First-principles data

Task: estimate the HSE06 result for Bi_Pb (site 4 of 4) in monoclinic MgPb4S2Se3 [Cm, #8] (site fraction 1/12).
Answer: computed widest band gap in the vicinity of the Fermi level 0.422 eV and computed E_LUMO − E_HOMO 0.000 eV

Task: estimate the HISS result for P_N in a sheet of HfNAt (site fraction 1/8).
Answer: computed widest band gap in the vicinity of the Fermi level 2.128 eV and computed E_LUMO − E_HOMO 2.128 eV

Q: What does HSE06 give for Ba3V2O8 [R-3m]?
A: The computed widest band gap in the vicinity of the Fermi level is 5.385 eV and the computed E_LUMO − E_HOMO is 5.385 eV.
In the lab, Ba3V2O8 (R-3m) shows an optical gap of 4.0 eV (rhombohedral, fundamental absorption boundary, optical absorption).

Task: estimate the HSE06 result for monoclinic Pb7STe6 [C2/m, #12].
Answer: computed widest band gap in the vicinity of the Fermi level 1.074 eV and computed E_LUMO − E_HOMO 1.074 eV

Task: estimate the PBEsol result for Si substituting for Te in zinc-blende CdTe [F-43m] (25% Si).
Answer: computed widest band gap in the vicinity of the Fermi level 0.791 eV and computed E_LUMO − E_HOMO 0.000 eV
Experiment gives undoped CdTe (β, F-43m) a band gap of 1.44 eV (300 K).

Q: What does HSE06 give for neutral V_In (site 2 of 4) in triclinic ordered In0.5Al0.5P0.5Sb0.5 [P1, #1] (periodic cell with 32 atoms) (remark: doubtful: the moment doesn't fit the electron count, so bands are partly filled on this k-mesh)?
A: The computed widest band gap in the vicinity of the Fermi level is 0.485 eV, the computed E_LUMO − E_HOMO is 0.000 eV, the net spin magnetisation per cell is 2 μB and the maximum atom-resolved spin moment is 0.332 μB.

Q: What does HSE06 give for a neutral N vacancy (next to 1 Al and 3 Ga) in Ga5AlN4P2 [P3] (36-atom cell) (remark: doubtful: the run may have ended in a false, metastable or unconverged electronic or spin state)?
A: The computed widest band gap in the vicinity of the Fermi level is 1.142 eV.

Q: What does HSE06 give for Ru_Zn in LiNbO3-type ZnTiO3 (site fraction 1/8)?
A: The computed widest band gap in the vicinity of the Fermi level is 2.763 eV and the computed E_LUMO − E_HOMO is 2.763 eV.
In experiments on undoped ZnTiO3 (R-3), the band gap is 3.06 eV.

Q: What does optB88-vdW give for Se substituting for O in CaAu2O4 [I41/a] (1 in 16)?
A: The computed widest band gap in the vicinity of the Fermi level is 1.240 eV and the computed E_LUMO − E_HOMO is 1.240 eV.

Task: estimate the HSE06 result for I substituting for Te in SrYCuSeTe2 [Cmcm] (1 in 12).
Answer: computed widest band gap in the vicinity of the Fermi level 1.326 eV and computed E_LUMO − E_HOMO 0.000 eV

Task: estimate the HISS result for monoclinic La3NTe3 [C2/m, #12].
Answer: computed widest band gap in the vicinity of the Fermi level 2.069 eV and computed E_LUMO − E_HOMO 2.069 eV

Q: What does N12-SX give for rhombohedral LaScBi2O6 [R3, #146]?
A: The computed widest band gap in the vicinity of the Fermi level is 4.329 eV and the computed E_LUMO − E_HOMO is 4.329 eV.

Q: What does HSE06+SOC give for neutral Mg_i in trigonal RbMgIrCl6 [P312, #149] (periodic cell with 27 atoms)?
A: The computed widest band gap in the vicinity of the Fermi level is 2.494 eV and the computed E_LUMO − E_HOMO is 2.494 eV.

Task: estimate the LDA result for LiNbO3-type ZnGeO3 [R3c].
Answer: computed widest band gap in the vicinity of the Fermi level 1.690 eV and computed E_LUMO − E_HOMO 1.690 eV

Task: estimate the HSE06 result for Ge_Al (site 2 of 2) in monoclinic In4Al2NP5 [Pm, #6] (site fraction 1/4).
Answer: computed widest band gap in the vicinity of the Fermi level 0.261 eV and computed E_LUMO − E_HOMO 0.000 eV

Q: What does HSE06 give for neutral V_Ge (site 2 of 2) in tetragonal YGe2TaO8 [I-4m2, #119] (periodic cell with 36 atoms)?
A: The computed widest band gap in the vicinity of the Fermi level is 3.882 eV and the computed E_LUMO − E_HOMO is 3.882 eV.

Task: estimate the MS-B86bl result for neutral V_In (site 1 of 5) in monoclinic In5AlAs6 [C2, #5] (periodic cell with 36 atoms).
Answer: computed widest band gap in the vicinity of the Fermi level 0.226 eV and computed E_LUMO − E_HOMO 0.000 eV

Q: What does B3LYP give for a neutral Ge vacancy (site 2 of 2) in HfTiGe2O8 [P2] (24-atom cell)?
A: The computed widest band gap in the vicinity of the Fermi level is 1.783 eV, the computed E_LUMO − E_HOMO is 1.658 eV, the net spin magnetisation per cell is 4 μB and the maximum atom-resolved spin moment is 0.796 μB.

Q: What does r2SCAN give for In_Sr in double perovskite Sr2AlTaO6 (site fraction 1/8)?
A: The computed widest band gap in the vicinity of the Fermi level is 2.145 eV and the computed E_LUMO − E_HOMO is 0.476 eV.

Task: estimate the r2SCAN result for cubic ordered Cs0.5Rb0.5Au [Fm-3m, #225].
Answer: computed widest band gap in the vicinity of the Fermi level 0.951 eV and computed E_LUMO − E_HOMO 0.951 eV

Q: What does HSE06 give for a vanadium atom occupying a germanium lattice site in monoclinic CaMnGe2O7 [C2, #5] (site fraction 1/6)?
A: The computed widest band gap in the vicinity of the Fermi level is 2.548 eV, the computed E_LUMO − E_HOMO is 2.548 eV, the net spin magnetisation per cell is 10 μB and the maximum atom-resolved spin moment is 3.451 μB.

Q: What does LDA give for Ru_W in orthorhombic WO3 [Pbcn, #60] (site fraction 1/8) (remark: doubtful: the moment doesn't fit the electron count, so bands are partly filled on this k-mesh)?
A: The computed widest band gap in the vicinity of the Fermi level is 0.230 eV and the computed E_LUMO − E_HOMO is 0.000 eV.
Experimentally, undoped WO3 (monoclinic) has a band gap of 2.6 eV (approximate value).

Q: What does HSE06 give for monoclinic Cd5ZnS5Te [Cm, #8]?
A: The computed widest band gap in the vicinity of the Fermi level is 1.427 eV and the computed E_LUMO − E_HOMO is 1.427 eV.

Q: What does r²SCAN+rVV10 give for Pb_In (site 2 of 7) in trigonal ordered In0.875Ga0.125Se0.75S0.25 [P3m1, #156] (site fraction 1/21)?
A: The computed widest band gap in the vicinity of the Fermi level is 0.271 eV and the computed E_LUMO − E_HOMO is 0.141 eV.

Q: What does r2SCAN give for neutral H_i in monoclinic LaHS2 [P2_1/m, #11] (periodic cell with 32 atoms)?
A: The computed widest band gap in the vicinity of the Fermi level is 2.605 eV and the computed E_LUMO − E_HOMO is 0.000 eV.

Task: estimate the HSE06 result for Pb4Sn2SeTe5 [P3m1].
Answer: computed widest band gap in the vicinity of the Fermi level 0.813 eV and computed E_LUMO − E_HOMO 0.813 eV

Task: estimate the TASK result for scheelite-type ScVO4 [I41/a].
Answer: computed widest band gap in the vicinity of the Fermi level 3.096 eV and computed E_LUMO − E_HOMO 3.096 eV
In the lab, ScVO4 (I41/amd) shows an optical gap of 3.49 eV (77 K, lowest band of the luminescence excitation spectrum).

Task: estimate the GFN1-xTB (tight binding) result for neutral I_i in tetragonal LiAg3I4 [I-42m, #121] (periodic cell with 32 atoms).
Answer: computed widest band gap in the vicinity of the Fermi level 1.931 eV and computed E_LUMO − E_HOMO 0.000 eV

Q: What does HSE12s give for Er_Mg in MgGeO3 ilmenite (site fraction 1/8) (remark: doubtful)?
A: The computed widest band gap in the vicinity of the Fermi level is 5.643 eV, the net spin magnetisation per cell is 2.25 μB and the maximum atom-resolved spin moment is 2.968 μB.
Experimentally, undoped MgGeO3 (Pbca) has an optical gap of 5.68 eV (polycrystal, 295 K, diffuse reflectance).

Task: estimate the HSE06 result for a neutral Se vacancy (site 3 of 6) in MgCd3Zn2Se6 [P3m1] (48-atom cell).
Answer: computed widest band gap in the vicinity of the Fermi level 1.733 eV and computed E_LUMO − E_HOMO 1.733 eV

Q: What does HSE06 give for neutral V_Ga (site 4 of 4) in monoclinic ordered In0.2Ga0.8As0.2Sb0.8 [Cm, #8] (periodic cell with 30 atoms)?
A: The computed widest band gap in the vicinity of the Fermi level is 0.575 eV and the computed E_LUMO − E_HOMO is 0.000 eV.

Q: What does HSE06 give for O_F (site 3 of 3) in monoclinic Ge2SnF8 [C2/m, #12] (site fraction 1/24) (remark: doubtful)?
A: The computed widest band gap in the vicinity of the Fermi level is 2.146 eV.